* SnSi$_{3}$C$_{4}$ in P$\bar{4}$3m, cubic, neutral C antisite on the Si site (C$_{Si}$), supercell size: 32 atoms: PBE0@PBE calculated largest energy gap near the Fermi level 2.986 eV, calculated E$_{LUMO}$ − E$_{HOMO}$ 2.986 eV
* M-yttrium orthotantalate in C2/c, monoclinic, Mg on the Y site (Mg$_{Y}$), 1-in-4 replacement: DFT-LDA calculated largest energy gap near the Fermi level 3.993 eV, calculated E$_{LUMO}$ − E$_{HOMO}$ 0.000 eV; vs experimental value: undoped YTaO4 (C2/c): band gap 5.0 eV (transmittance)
* MoSSe in P$\bar{6}$m2, hexagonal, P on the S site (P$_{S}$), 12.5% P doping: rVV10 calculated largest energy gap near the Fermi level 0.439 eV, calculated E$_{LUMO}$ − E$_{HOMO}$ 0.000 eV; vs experimental value: MoSSe (P3m1): band gap 1.96 eV (film, 1 layer, 13 K, scanning tunnelling spectroscopy)
* Al$_{8}$As$_{7}$Sb in C2, monoclinic, Zn on the Al site (Zn$_{Al}$) (site 2 of 4), 1-in-16 replacement: r2SCAN meta-GGA calculated largest energy gap near the Fermi level 1.528 eV, calculated E$_{LUMO}$ − E$_{HOMO}$ 0.000 eV
* In$_{3}$ScN$_{4}$ in Pm, monoclinic, Pb on the Sc site (Pb$_{Sc}$), 1-in-4 replacement: GGA-PBEsol calculated largest energy gap near the Fermi level 0.391 eV, calculated E$_{LUMO}$ − E$_{HOMO}$ 0.000 eV
* CdZn5O6 in P3m1, Fe substituting for Zn (site 1 of 5), 1 in 15: HSE06 hybrid DFT (remark: doubtful: the moment doesn't fit the electron count, so bands are partly filled on this k-mesh) calculated largest energy gap near the Fermi level 1.502 eV, calculated E$_{LUMO}$ − E$_{HOMO}$ 0.000 eV, total spin moment m$_{s}$ of the cell 4.222 μB, maximum site-projected spin moment 3.775 μB
* Si$_{5}$GeN$_{8}$ in Cc, monoclinic, C on the N site (C$_{N}$) (site 5 of 8), 1-in-16 replacement: PBE0@PBE calculated largest energy gap near the Fermi level 2.871 eV, calculated E$_{LUMO}$ − E$_{HOMO}$ 2.848 eV, total spin moment m$_{s}$ of the cell 1 μB, maximum site-projected spin moment 0.238 μB
* Mg3Zn2O5 in R-3m: HSEsol calculated largest energy gap near the Fermi level 3.928 eV, calculated E$_{LUMO}$ − E$_{HOMO}$ 3.928 eV